Computed values

When SnNiTe₂ [R3̄m] is calculated with vdW-DF, the computed Eg is 0.00 eV.
We ran GW (G₀W₀@PBE) on wurtzite GaAs [P6₃mc] and found that its computed Eg is 0.57 eV. As measured, GaAs (F-43m) has a band gap of 1.4 eV (300 K).
When BN [F-43m] is calculated with r2SCAN+rVV10, the computed Eg is 4.93 eV. As measured, it has a band gap of 6.1 eV (cubic).
We ran r2SCAN+D3(BJ) on InTe [P6₃/mmc] (lattice fixed to that of InSe) and found that its computed Eg is 0.30 eV. Measurements on unstrained InTe (tetragonal TlSe-type, I4/mcm) find a band gap of 0.4 eV (77 K, scanning tunnelling spectroscopy).
When delta-WN [P6̄m2] ((0001)-plane biaxial strain: -1.6%) is calculated with r2SCAN, the computed Eg is 0.00 eV.
When Ce2SnPbO6 [R3] is calculated with r2SCANh, the computed Eg is 2.22 eV.
We ran GW (G₀W₀@PBEsol) on WMoSe₄ [P6̄m2] ([11̄00]–[112̄0] shear strain: +1.2%) and found that its computed Eg is 1.15 eV. In experiments on Mo0.5W0.5Se2 (monolayer, P63/mmc), the optical gap is 1.57 eV (monolayer, 300 K, photoluminescence).
We ran PBE0@PBE on BaAlGaO3H2 [P-62c] and found that its computed Eg is 4.85 eV.
When Fe₄CoNi₃ [P4mm] ((100)-plane biaxial strain: +2.4%) is calculated with revPBE, the computed Eg is 0.00 eV.
We ran MS2 on L10 PtZn ((001)-plane biaxial strain: +2%) and found that its computed Eg is 0.00 eV.
We ran PBE on cubic BaNbO₃ (-0.75% uniaxial strain parallel to [110]) and found that its computed Eg is 0.00 eV.
When Al₂In₂BiAs₂Sb [Pmm2] is calculated with rSCAN, the computed Eg is 0.00 eV.
When zinc-blende GaN is calculated with PBE, the computed Eg is 1.54 eV. In experiments on it, the band gap is 3.23 eV (cubic, 300 K).
When gamma-CuI [F-43m] (-0.75% biaxial strain in the (111) plane) is calculated with GW (G₀W₀@PBEsol), the computed Eg is 2.16 eV. Experimentally, unstrained CuI (γ, F-43m) has a band gap of 3.1 eV (direct).
We ran GW (G₀W₀@PBEsol) on TlAlTi2S6 [Pmm2] and found that its computed Eg is 2.15 eV.
We ran PBE on SnSi7 [R3] (at 1.5 GPa) and found that its computed Eg is 0.00 eV.
When SiC₃O₈ [C2] is calculated with PBEsol, the computed Eg is 6.63 eV.
We ran SCAN on zinc-blende GaP [F4̄3m] and found that its computed Eg is 1.88 eV. In experiments on it, the band gap is 2.24 eV (p-type).
We ran HSE06 on ZrPCl [P3m1] ((0001)-plane biaxial strain: -1.2%) and found that its computed Eg is 2.37 eV.
When a sheet of SnSc2Te4 is calculated with HSE06, the computed Eg is 0.93 eV.
When Sc₂InGaO₆ [P6̄m2] is calculated with HSEsol, the computed Eg is 3.90 eV.
We ran PBEsol on Mn₃FePd₃Ni [Imm2] (remark: not the ground state) and found that its computed Eg is 0.00 eV.
When 1T-HfS2 [P-3m1] (-0.5% biaxial strain in the (0001) plane) is calculated with PBE+D3(BJ), the computed Eg is 0.80 eV. Experimentally, unstrained HfS2 (P-3m1) has a band gap of 1.9 eV.
We ran PBE+D3(BJ) on Al2Cu [Immm] and found that its computed Eg is 0.00 eV. Experimentally, Al2Cu (Al2Cu type, I4/mcm) has a band gap of 0 eV (a metal, no gap).